Computed values

When monoclinic Au8AgSn2 (space group C2/m) (under uniaxial strain of -1% in the [100] direction) is calculated with DFT-PBEsol, the length of lattice vector a is 15.12 angstrom, the cell length b is 4.166 angstrom, the lattice constant c is 6.581 angstrom, the density ρ is 15.91 g/cc, the average nearest-neighbor distance ⟨d_NN⟩ is 2.873 angstrom and the minimum first-shell distance around Ag is 2.880 angstrom.
We ran DFT (r2SCAN) on ZrTa3Ga2 (space group Fmm2) and found that its length of lattice vector a is 5.167 angstrom, its cell length b is 9.077 angstrom, its lattice constant c is 8.959 angstrom, its density ρ is 12.23 g/cc and its average nearest-neighbor distance ⟨d_NN⟩ is 2.680 angstrom.
We ran DFT (r2SCAN) on monoclinic Mg2CdZnS4 (space group Cm) (pressure: 6 GPa) and found that its length of lattice vector a is 6.752 angstrom, its cell length b is 11.66 angstrom, its lattice constant c is 12.84 angstrom, its density ρ is 3.549 g/cc, its average nearest-neighbor distance ⟨d_NN⟩ is 2.341 angstrom and its minimum first-shell distance around Mg is 2.365 angstrom.
When C10HgMn2O10 (space group P-1) (+4.5% biaxial strain in the (010) plane) is calculated with r2SCAN+rVV10, the length of lattice vector a is 6.360 angstrom, the cell length b is 6.017 angstrom, the lattice constant c is 9.658 angstrom, the density ρ is 2.736 g/cc, the average nearest-neighbor distance ⟨d_NN⟩ is 1.268 angstrom and the minimum first-shell distance around O is 1.144 angstrom. Experiment gives C10HgMn2O10 (P-1) a = 6.325 Å (single crystal, single-crystal X-ray diffraction, on the paper's own axes).